Compound; Symmetry; System; Theory; Remark; Result; experiment
amorphous Ta50C25N25 with one added Cu atom; -; atom relaxed after insertion at the largest voids, unweighted mean over sites; DFT (r2SCAN); "not checked against measurements; a learned potential made the glass"; dissolution energy relative to bulk Cu 0.71 eV; -
Hf2Si2O5N2 glass; -; reaction Si-N + NH3 → Si-NH2 + H-N of one molecule with one Si-N bond, one typical site, r(Si–N) = 1.7 Å, CN of attacked Si = 2 O + 2 N, CN of leaving N = 3 Si, θ(Si–N–Si) = 122°, 123° from the reacting bond; r²SCAN+rVV10; "a learned potential made the glass; rough, as the saddle's unstable mode wasn't resolved; the attacked bond doesn't fully break; a higher saddle may lie on the way"; zero-point energy (ZPE) contribution to the transition state energy, referenced to the isolated molecule and the empty glass 0.02 eV; -
Si dangling bond back-bonded to two N and one O near the Si2N2O/Si(001) interface; -; 3.4 Å from interface 2 on the amorphous Si2N2O side, EF at the valence-band top of Si, relative to molecular H2; hybrid DFT (HSE06); "one site in one model; not checked against measurements"; "formation energy relative to the H-passivated site (q = +1) -0.36 eV; formation energy relative to the H-passivated site (q = 0) 1.43 eV; formation energy relative to the H-passivated site (q = -1) 2.89 eV"; -
MnP-type WP; Pnma, No. 62; short axis b, intermediate axis a, long axis c; DFT (r2SCAN); -; "lattice parameter a 5.737 angstrom; lattice constant b 3.265 angstrom; cell parameter along the c axis 6.208 angstrom"; a = 5.717, b = 3.238, c = 6.219 Å (diffraction, on the paper's own axes)